{"compound": "UAsTe", "space_group": "P4/nmm, #129", "method": "DFT-r2SCAN", "volume [Å³ per atom]": 26.2, "experiment": "volume = 25.36 Å³/atom (diffraction)"}